compound; space group; measured; functional; volume [Å³ per atom]
SnO2; P3221; SnO2 (P42/mnm): volume = 11.91 Å³/atom (diffraction); GGA-PBEsol; 16